{"compound": "Ba2HgAsBi", "space_group": "Cc, No. 9", "system": "neutral As vacancy, 30 atoms per supercell", "method": "DFT-HSE06", "computed maximum bandgap in the neighbourhood of the Fermi energy [eV]": 0.273, "computed E_LUMO − E_HOMO [eV]": 0.000}
{"compound": "magnesium dioxide", "space_group": "Pa-3, No. 205", "system": "In on the Mg site, 25% In-doped", "method": "PBEsol+SOC", "remark": "doubtful", "computed maximum bandgap in the neighbourhood of the Fermi energy [eV]": 1.263, "experiment": "MgO2 (Pa-3): optical gap = 4.41 eV (nanostructure, UV-Vis absorption)"}
{"compound": "Zn2CrAl3O8", "space_group": "R-3m, No. 166", "system": "Pb on the Cr site, on 1 of 4 sublattice sites", "method": "DFT-HSE06", "computed maximum bandgap in the neighbourhood of the Fermi energy [eV]": 2.057, "computed E_LUMO − E_HOMO [eV]": 1.077, "maximum spin magnetic moment on a single atom [μB]": 2.600}
{"compound": "CsRbTe", "space_group": "F-43m, No. 216", "system": "neutral Cs vacancy, 24 atoms per supercell", "method": "DFT (LDA)", "computed maximum bandgap in the neighbourhood of the Fermi energy [eV]": 1.816, "computed E_LUMO − E_HOMO [eV]": 0.000}
{"compound": "cubic indium(III) arsenide", "space_group": "F-43m, No. 216", "system": "Nb on the In site, 6.25% Nb-doped", "method": "DFT-HSE06", "remark": "doubtful", "computed maximum bandgap in the neighbourhood of the Fermi energy [eV]": 0.361, "experiment": "undoped InAs (F-43m): band gap = 0.35 eV (298 K)"}
{"compound": "Cd5ZnSe5Te", "space_group": "Pmm2, No. 25", "method": "DSH", "computed maximum bandgap in the neighbourhood of the Fermi energy [eV]": 1.677, "computed E_LUMO − E_HOMO [eV]": 1.677}
{"compound": "Na2CoSnO4", "space_group": "P2/m, No. 10", "system": "Sb on the Sn site, on 1 of 4 sublattice sites", "method": "DFT-HSE06", "remark": "doubtful: the moment doesn't fit the electron count, so bands are partly filled on this k-mesh", "computed maximum bandgap in the neighbourhood of the Fermi energy [eV]": 2.559, "computed E_LUMO − E_HOMO [eV]": 0.000, "total spin moment m_s of the cell [μB]": 12, "maximum spin magnetic moment on a single atom [μB]": 2.683}
{"compound": "Cu2CdGeTe4", "space_group": "I-42m, No. 121", "method": "B1WC", "remark": "doubtful", "computed maximum bandgap in the neighbourhood of the Fermi energy [eV]": 0.697}